Simulation summary

In the lab, unstrained Lu3NbO7 (alloy, Fm-3m) shows a band gap of 3.8 eV (absorption edge in optical transmission). Lu3NbO7 [#62] (lattice parameters set to La3NbO7 values) was studied in DD-r2SCANH, where its calculated band gap equals 5.13 eV.